DFT (PBEsol) run on Cu2InAlSe2S2 [P1] finished: volume = 20.9 Å³ per atom
WC run on MgCdSi2P4 [I-4] finished: hole mass (harmonic mean over directions) = 0.349 m_e
EV93 run on RbNaPtH2 [#160] finished: mean electron effective mass = 0.57 electron masses
SCAN+rVV10 run on ordered Mo0.25W0.75 [#71], -2% biaxial strain in the (010) plane finished: volume = 15.2 Å³ per atom
r2SCAN meta-GGA run on Ti3W2V [#123] (remark: not the ground state; doubtful) finished: volume = 15.6 Å³ per atom
DD-RSH-CAM run on ordered ZnS0.5Se0.5 [#115], +2.4% biaxial strain in the (001) plane finished: computed smallest direct gap = 3.322 eV
HSE06 hybrid DFT run on Al2BP2As [#156], -1.5% biaxial strain in the (10-10) plane, other dimensions held finished: computed smallest direct gap = 2.113 eV
HSE06 hybrid DFT run on LiCa2La3Co3Cu3 [#5] finished: computed band gap = 0.00 eV
rigid-ion Morse (force field) run on zirconium germanate [#65] finished: lowest optical phonon at the zone centre (negative if imaginary) = 137.5 cm⁻¹
r2SCAN meta-GGA run on Cd2MgZn3S2Se4 [#1] finished: formation energy = -0.95 eV per atom
PET-MAD-S 1.6 (machine-learned potential) run on Pd2B [Pnnm], -2.4% biaxial strain in the (100) plane finished: volume = 12.5 Å³ per atom [lab value: unstrained Pd2B (Pnnm): volume = 12.47 Å³/atom (diffraction)]
r2SCAN+D3(BJ) run on AsSe2 [C2/m] finished: lowest optical phonon at the zone centre (negative if imaginary) = -79.31 cm⁻¹
MACE-MPA-0 (machine-learned potential) run on Ca3Ga2As4 [#15] finished: lowest optical phonon at the zone centre (negative if imaginary) = 65.46 cm⁻¹
DFT (PBEsol) run on CaMgSn [P63mc] (remark: without LO-TO splitting) finished: highest zone-center phonon frequency = 259 cm⁻¹
HSE06 hybrid DFT run on AlB4N5 [I-4m2], -2% uniaxial strain along [110] finished: computed smallest direct gap = 5.136 eV
DFT (PBEsol) run on foordite tin niobate, -1.2% uniaxial strain along [100] finished: static dielectric constant = 70.2
r2SCAN meta-GGA run on zinc-blende Si0.5Ge0.5, +2.4% uniaxial strain along [001] finished: volume = 21.6 Å³ per atom
HSE12s run on SrFe2Sb2 [P-3m1] (remark: doubtful: it relaxed to a cell whose proportions differ from the given one's by over 8%) finished: volume = 26.9 Å³ per atom
HSE06 hybrid DFT run on IrPt3Rh4 [#166], at 4.5 GPa finished: density of states within about 0.2 eV of the Fermi level = 1.120 states/eV per atom
DFT (PBEsol) run on SnPb3STeSe2 [#25] finished: transverse speed of sound in a polycrystal = 1.728 km/s, elastic Debye temperature = 187.2 K
vdW-DF run on HfWMo2Te8 [#5] (remark: doubtful: the cell and its end members may not have kept one structure) finished: energy of mixing from WMoTe4 and HfMoTe4 in the Cmm2 structure = 23.72 meV/atom
r2SCAN meta-GGA run on iron diarsenide [#58] finished: shear modulus (Hill average) = 126.8 GPa, Young's modulus (Hill average) = 297.6 GPa, Poisson's ratio (Hill average) = 0.173, longitudinal speed of sound in a polycrystal = 6.499 km/s, transverse speed of sound in a polycrystal = 4.085 km/s
PET-OMat-S (machine-learned potential) run on ordered Ga0.25Al0.75P0.25As0.75 [#38] finished: mean lattice thermal conductivity at 300 K = 37.55 W/(m K), mean lattice thermal conductivity at 300 K with a single isotope of each element = 38.07 W/(m K)
HSE06 hybrid DFT run on Ba2LiAuO4 [#123] finished: formation energy = -1.81 eV per atom
MS-PBEl run on VMo3S2Se6 [P3m1] finished: largest spin moment on one atom = 1.056 μB
HSE06 hybrid DFT run on ordered Sc0.25In0.5Al0.25N [#160], +2% biaxial strain in the (0001) plane, other dimensions held finished: computed smallest direct gap = 2.617 eV
DFT (PBEsol) run on TiGaB [P-6m2] finished: formation energy = -0.34 eV per atom
r2SCAN meta-GGA run on Na2CuAsSe4 [#121] finished: volume = 26.5 Å³ per atom
r2SCAN meta-GGA run on LiNbIrIn [#216] finished: hole mass (harmonic mean over directions) = 0.275 m_e
r2SCAN meta-GGA run on MgPbSn2Te4 [#10], +4.5% biaxial strain in the (001) plane, other dimensions held finished: energy relative to the unstrained cell = 36.17 meV/atom, mean in-plane stress, positive in tension = 3.696 GPa
r2SCAN meta-GGA run on Ca2CuGa [#225] finished: density of states within about 0.2 eV of the Fermi level = 0.621 states/eV per atom, mean Fermi velocity = 6.403 10⁵ m/s, Drude plasma energy (mean over directions) = 5.551 eV, resistivity times mean free path, ρλ (mean over directions) = 11.11 10⁻¹⁶ Ω m²
evGW0@r2SCAN run on SrCaAgP [F-43m] finished: computed smallest direct gap = 0.293 eV